Crystal; Symmetry; System; Method; Remark; Result; measured
PdSn₂; Fm3̄m, #225; -1.5% uniaxial strain along [001]; r²SCAN; -; mean atomic volume 22.6 Å^3/atom; unstrained PdSn2 (I41/acd): volume = 21.37 Å³/atom (diffraction)
LaPdMnGe₂; I4̄m2, #119; +2% biaxial strain in the (110) plane, other dimensions held; HSE; without LO-TO splitting; highest phonon wavenumber at q = 0 (without LO–TO splitting) 212 cm⁻¹; -
Ba2TlVO6; Fm-3m; -; SCAN+rVV10; -; electron band mass 0.32 m_0; -
ZrWMo₂Si₈; P4/mmm, #123; -; HSE; without LO-TO splitting; highest phonon wavenumber at q = 0 (without LO–TO splitting) 450 cm⁻¹; -
LaPdMgGa2; F222; -; SevenNet-l3i5 (machine-learned potential); -; lowest optical phonon frequency at Γ (imaginary shown as negative) 74.64 cm⁻¹; -
Be₄TeO₃; P4̄3m, #215; -; LDA; doubtful: it includes the strain energy of another functional's geometry; energy of mixing ΔE_mix (reference states: BeTe and BeO, both in space group F4̄3m) 698.8 meV atom⁻¹; -
MgAg₂SiTe₄; I4̄2m, #121; -1% biaxial strain in the (100) plane; HSE; -; calculated band gap E_g 1.40 eV; -
Ti₂ZnAl₃; P6₃/mmc, #194; -; PBEsol+DMFT; -; "largest persistent d-electron local moment in the paramagnet 0.268 Bohr magnetons; largest equal-time local magnetic moment of any d shell 1.680 Bohr magnetons; mass enhancement m*/m 1.255"; -